DFT results

BLYP run on wurtzite CuH finished: bulk modulus = 91 GPa [expt.: bulk modulus 72 GPa (wurtzite, powder, equation of state from earlier experiment)]
RPBE run on pyrite FeS2 finished: electronic permittivity = 20.4 [expt.: electronic permittivity 21.32 (infrared reflectivity oscillator fit)]
revPBE+D3 run on CePO4 (P21/c) finished: elastic constant C33 = 172 GPa, elastic constant C44 = 48.7 GPa, elastic constant C66 = 43.0 GPa
DFT (LDA) run on monoclinic Cu2GeS3 (Cc) finished: volume = 17 Å³ per atom